Calculated properties

- tetragonal copper cadmium lead selenide (Cu2CdPbSe4) [P4mm, #99]: rev-vdW-DF2 volume 24 Å^3/atom
- rocksalt titanium nitride [Fm-3m, #225]: DFT-LDA volume 9 Å^3/atom; vs experiment: volume 9.51 Å³/atom (diffraction)
- Hf4Al2CN [P-3m1], -1.6% biaxial strain in the (0001) plane: PET-OMat-S (machine-learned potential) volume 16 Å^3/atom
- Co3AlB [Pm-3m]: PET-OMat-S (machine-learned potential) volume 11 Å^3/atom
- monoclinic zinc metastannate (ZnSnO3) [C2/m, #12]: GGA-PBEsol volume 12 Å^3/atom
- cubic Ni-Fe compound NiFe2 [Fm-3m, #225]: PET-OMat-S (machine-learned potential) volume 14 Å^3/atom
- monoclinic In4Al2N4AsP [Cm, #8]: r²SCAN volume 17 Å^3/atom
- hexagonal hafnium molybdenum nitride (HfMoN2) [P-6m2, #187], -1% biaxial strain in the (0001) plane: PET-MAD-S 1.6 (machine-learned potential) volume 10 Å^3/atom
- rhombohedral bismuth scandate (BiScO3) [R3c, #161], -1% biaxial strain in the (0001) plane: GGA-PBE volume 14 Å^3/atom; vs experiment: unstrained BiScO3 (C2): volume 13.73 Å³/atom (diffraction)
- B2 RhMn: MACE-MPA-0 (machine-learned potential) volume 14 Å^3/atom; vs experiment: volume 14.20 Å³/atom (diffraction)
- cubic CaRuO3 [Pm-3m]: GGA-PBE volume 12 Å^3/atom; vs experiment: CaRuO3 (Pnma): volume 11.29 Å³/atom (diffraction)
- orthorhombic tantalum hafnium silicide (TaHfSi2) [Pmmn, #59]: PET-OMAD-S (machine-learned potential) volume 16 Å^3/atom
- SrCaZr2O6 [I-42m], +1% uniaxial strain along [001]: rigid-ion Morse (force field) volume 14 Å^3/atom
- rhombohedral Ni-Ag-Cu-Al compound NiAgCu4Al2 [R3m, #160], -0.8% uniaxial strain along [11-20]: EAM (force field) volume 14 Å^3/atom
- orthorhombic Pb2SnSSe2 [Immm, #71], +0.75% uniaxial strain along [100]: PET-OMat-S (machine-learned potential) volume 28 Å^3/atom
- tetragonal bismuth ferrite: CHGNet 0.3.0 (machine-learned potential) (remark: not the ground state) volume 14 Å^3/atom; vs experiment: BiFeO3 (R3c): volume 12.47 Å³/atom (295 K, diffraction)
- Zn3Se2Te [P-3m1]: GGA-PBE volume 21 Å^3/atom
- Pb5Sn2S5Se2 [R3m]: PET-OMAD-S (machine-learned potential) volume 26 Å^3/atom
- ilmenite NaSbO3 [R-3], +2.4% biaxial strain in the (0001) plane: revPBE volume 15 Å^3/atom; vs experiment: unstrained NaSbO3 (R-3): volume 12.92 Å³/atom (diffraction)
- monoclinic magnesium zinc oxide (MgZnO2) [Cm, #8]: rigid-ion Morse (force field) volume 12 Å^3/atom
- tetragonal Li-Mg-Sn compound Li2MgSn [P4/mmm, #123]: GGA-PBE volume 19 Å^3/atom
- rhombohedral mercury zinc tin oxide (HgZnSn2O6) [R3, #146], +2.4% biaxial strain in the (0001) plane: PET-OMAD-S (machine-learned potential) volume 13 Å^3/atom
- tetragonal indium aluminum antimonide (InAlSb2) [P-4m2, #115], +2% biaxial strain in the (110) plane: MACE-MPA-0 (machine-learned potential) volume 33 Å^3/atom
- orthorhombic indium copper oxide (InCu3O2) [Cmme, #67]: r²SCAN volume 15 Å^3/atom